Calculated properties

niobium disulfide (P-6m2) by LDA => cell volume per atom 17.7 Å3/atom
CdHgZn3Se5 (Imm2) by SevenNet-l3i5 (machine-learned potential) => cell volume per atom 26.2 Å3/atom
Ag2SnS2Se (Cmc21) by PBEsol => cell volume per atom 24.7 Å3/atom
VIrRh4 (Cmmm) by HSE06 => cell volume per atom 13.4 Å3/atom
InGaSe3 (Cc) by PBEsol => cell volume per atom 26.5 Å3/atom
Mg4La2PtLi (Pm) by MACE-MPA-0 (machine-learned potential) => cell volume per atom 24.5 Å3/atom
Zn4Al3 (P63/m) by r2SCAN => cell volume per atom 15.3 Å3/atom
UW3N8 (Pm-3m) by r2SCAN => cell volume per atom 10.3 Å3/atom
TaRh3 (P63/mmc) by rVV10 => cell volume per atom 15.1 Å3/atom; vs expt.: TaRh3 (Pm-3m): volume = 14.38 Å³/atom (diffraction)
TaNb3Au8 (Immm) by HSE12s => cell volume per atom 17.1 Å3/atom
ScPt4Au (F-43m) by r2SCAN => cell volume per atom 17.1 Å3/atom
CdZnTe2 (I-42d) by r2SCAN => cell volume per atom 31.4 Å3/atom
B4C2SeS (I-4) by MACE-MPA-0 (machine-learned potential) => cell volume per atom 9.8 Å3/atom
Co2PtNi6 (C2/m) by MACE-MPA-0 (machine-learned potential) => cell volume per atom 11.6 Å3/atom
ZrCuSi (Pnma) by MACE-MPA-0 (machine-learned potential) => cell volume per atom 15.5 Å3/atom
LiPtPd2 (Cmmm) by PET-OMAD-S (machine-learned potential) => cell volume per atom 13.9 Å3/atom
TiMnSb (Pnma) by PBEsol => cell volume per atom 16.6 Å3/atom
MnCo2Ga3 (P4/mmm) by PET-OMat-S (machine-learned potential) => cell volume per atom 12.5 Å3/atom
HfTi2Te6 (P-31m) by rVV10 => cell volume per atom 29.2 Å3/atom
Rb2VF2Br4 (I4/mmm) by MACE-MPA-0 (machine-learned potential) => cell volume per atom 32.9 Å3/atom
cesium dihydrogen phosphate (Fdd2) by r2SCAN => cell volume per atom 14.7 Å3/atom; vs expt.: CsH2PO4 (P21/m): volume = 14.67 Å³/atom (diffraction)
Zr2V2C3N (C2/m) by r2SCAN => cell volume per atom 10.7 Å3/atom
Au3AgSn3 (R-3) by r²SCAN+SOC => cell volume per atom 23.4 Å3/atom
In2GeSTe2 (I4mm) by r2SCAN => cell volume per atom 26.9 Å3/atom
In2Ga3As3Sb2 (Cm) by r²SCAN+D3(BJ)-ATM => cell volume per atom 27.0 Å3/atom
PdPtSi2 (Pmn21) by HISS => cell volume per atom 14.6 Å3/atom
cristobalite silica (P41212) by PBEsol => cell volume per atom 14.8 Å3/atom; vs expt.: volume = 14.35 Å³/atom (diffraction)
MgZnHfO4 (Cm) by MACE-MPA-0 (machine-learned potential) => cell volume per atom 13.2 Å3/atom
IrAgPtNiAl4 (Amm2) by PET-OMat-S (machine-learned potential) => cell volume per atom 14.3 Å3/atom
Pt5Al (P-62m) by PET-OMat-S (machine-learned potential) => cell volume per atom 15.4 Å3/atom
Fe12Pd3Pt (Im-3m) by PBEsol => cell volume per atom 12.4 Å3/atom
CaPb2Te3 (P-3m1) by PBEsol => cell volume per atom 32.9 Å3/atom